Calculated properties

formula; symmetry; theory; remark; average volume per atom [Å3/atom]; experiment
PtMn; P4/mmm; SCAN; -; 14.3; volume = 14.66 Å³/atom (diffraction)
Th3P4-type Zr3N4; -; MS2; -; 10.9; volume = 10.94 Å³/atom (diffraction)
VCl3; R-3; vdW-DF3-opt2; -; 21.6; volume = 22.62 Å³/atom (diffraction)
alpha-CoI2; P-3m1; HSEsol; -; 31.6; -
RbBO2; R-3c; optB86b-vdW; -; 15.9; volume = 16.12 Å³/atom (293 K, diffraction)
Rh2Sm; Fd-3m; RPBE; -; 18.8; volume = 17.86 Å³/atom (diffraction)
SnZrS3; Pnma; vdW-DF2; -; 26.8; volume = 23.63 Å³/atom (295 K, diffraction)
ReCl3; R-3m; r²SCAN; it relaxed far from the starting structure; 28.3; volume = 26.13 Å³/atom (diffraction)
CsBa2SnS4Cl; P21/c; BLYP; -; 34.4; volume = 30.44 Å³/atom (153 K, diffraction)
LaOBr; P4/nmm; optB86b-vdW; -; 21.1; volume = 21.31 Å³/atom (diffraction)
Ge-I; -; HSE; -; 22.9; volume = 22.63 Å³/atom (diffraction)
Co2FeGa; Fm-3m; GGA-PBEsol; -; 11.2; volume = 11.80 Å³/atom (diffraction)
perovskite KNiF3; Pm-3m; MS2; -; 12.9; -
cubic Heusler GaMnNi2; -; rev-vdW-DF2; -; 12.0; -
pyrochlore AgSbO3; -; rVV10; -; 14.3; volume = 13.44 Å³/atom (298 K, diffraction)
DyAs; Fm-3m; MS2; -; 23.8; volume = 24.14 Å³/atom (diffraction)
diopside (CaMgSi2O6); C2/c; PBE+D3; -; 11.1; volume = 10.98 Å³/atom (diffraction)
antiferroelectric orthorhombic NbNaO3; Pbcm; GGA-PBEsol; -; 11.8; volume = 11.92 Å³/atom (diffraction)
wittichenite Cu3BiS3; -; LAK; -; 21.0; volume = 19.26 Å³/atom (diffraction)
Al14Ca12O33; I-4; HSE; -; 14.6; -
Ru3Ba4O10; Cmce; revTPSS; -; 14.7; -
double perovskite Ba2MgWO6; Fm-3m; PBE+U; -; 13.7; volume = 13.32 Å³/atom (diffraction)
NbAu2; P6/mmm; AM05; -; 16.7; volume = 16.69 Å³/atom (diffraction)
C14 Os2La; -; rev-vdW-DF2; -; 19.1; Os2La (Fd-3m): volume = 19.29 Å³/atom (diffraction)